Computed values

MgCuAl4O8 (F-43m)
functional: DFT (PBEsol)
highest spin magnetic moment among all atomic sites: 0.609 μ_B

Li2AgAl (No. 216), Pb substitutional on Al (Pb_Al), 1 of 8 replaced
functional: DFT (r2SCAN)
remark: doubtful: it includes the strain energy of another functional's geometry
ΔE_sub: -0.24 eV

PdNb2O3S3 (Cm)
functional: DFT (LDA)
remark: doubtful: it includes the strain energy of another functional's geometry
ΔHf: -1.68 eV per atom

Al5InGa2Te3Se5 (No. 6)
functional: DFT (LDA)
calculated electronic band gap: 0.80 eV

In2AlP3 (No. 156), (11-20)-oriented surface, 6.2 Å slab
functional: PET-OMat-S (machine-learned potential)
surface energy: 0.67 J/m²

Bi2Te3 (No. 166), 2D sheet, 1L nanosheet
functional: HSE06@PBE
electron affinity χ: 4.11 eV
experimental value: Bi2Te3 (R-3m): electron affinity 5.2 eV

CuAu-ordered InGaSb2 (P-4m2)
functional: PBE+D3(BJ)
remark: doubtful: it includes the strain energy of another functional's geometry
energy relative to the composition-weighted average of InSb and GaSb in their F-43m forms: 15.15 meV per atom

Cd2ZnTe3 (No. 119)
functional: HSE06@PBE
calculated largest energy gap near the Fermi level: 1.670 eV
calculated energy of the lowest unoccupied state relative to the highest occupied state: 1.670 eV

Li8BC7 (No. 2), pair arrangement: intermediate
functional: DFT (r2SCAN)
pair interaction energy (negative = attractive): -3.725 eV

chalcopyrite AgGaS2 (No. 122), (110)-oriented surface, 6.1 Å slab
functional: SCAN
remark: doubtful: it includes the strain energy of another functional's geometry
surface energy: 0.49 J/m²

Zr5CuPb3 (P63/mcm)
functional: DFT (r2SCAN)
DOS near EF (about ±0.4 eV): 0.719 states/eV per atom

demicheleite-(I) (BiSI) (Pnma), (010) surface, 6.3 Å film
functional: PBE0@PBE
E_vac − E_VBM: 6.55 eV
experimental value: BiSI (Pnma): ionisation energy 6.1 eV (approximate; BiOI contamination observed on sample surface)

ordered In0.25Al0.75 (No. 47), (110)-oriented surface, 9.6 Å slab
functional: DFT (PBEsol)
electron work function: 4.01 eV

InGa4P4Sb (No. 8), neutral Ga vacancy (V_Ga) (site 3 of 4), relative to the pure elements, supercell of 30 atoms
functional: DFT (PBE)
remark: doubtful
formation energy E_f: 3.83 eV

Pt3SSe2Te3 (No. 156), 2D sheet, 2L
functional: PBE+D3(BJ)
remark: doubtful
DOS near EF (about ±0.2 eV): 0.299 states/eV per atom

Hf2SnGeSi4O16 (No. 115)
functional: DFT (PBE)
ΔHf: -2.55 eV per atom

Li4Mg2AuGa (R3m), (11-20) surface, 11.5 Å film
functional: WC
remark: doubtful
DOS near EF (about ±0.2 eV): 0.375 states/eV per atom

GeSb2SeTe3 (R3m), sheet, 1 layer
functional: DFT (LDA)
ΔHf: -0.10 eV per atom

PtS2 (No. 58), (001)-oriented surface, 5.5 Å slab
functional: DFT (PBEsol)
calculated electronic band gap: 0.00 eV
experimental value: bulk PtS2 (P-3m1): band gap 0.95 eV

ZrMoN2 (No. 187)
functional: rev-vdW-DF2
DOS near EF (about ±0.4 eV): 0.286 states/eV per atom

BiSbSe2Te (R3m), sheet, 1 layer
functional: HSE03
calculated minimum direct band gap: 1.628 eV
experimental value: bulk BiSbSe2Te (alloy, R-3m): band gap 0.26 eV (5 K, onset of infrared transmittance)

InGaSSe (No. 187), neutral Se vacancy (V_Se), 32-atom supercell
functional: DFT (LDA)
calculated largest energy gap near the Fermi level: 0.564 eV
calculated energy of the lowest unoccupied state relative to the highest occupied state: 0.564 eV

Ba-122 (BaFe2As2)
functional: vdW-DF-cx
DOS near EF (about ±0.4 eV): 0.806 states/eV per atom

sphalerite ZnTe, (110)-oriented surface, 6.6 Å slab
functional: HSEsol
calculated electronic band gap: 2.40 eV
experimental value: bulk ZnTe (F-43m): band gap 2.28 eV (298 K)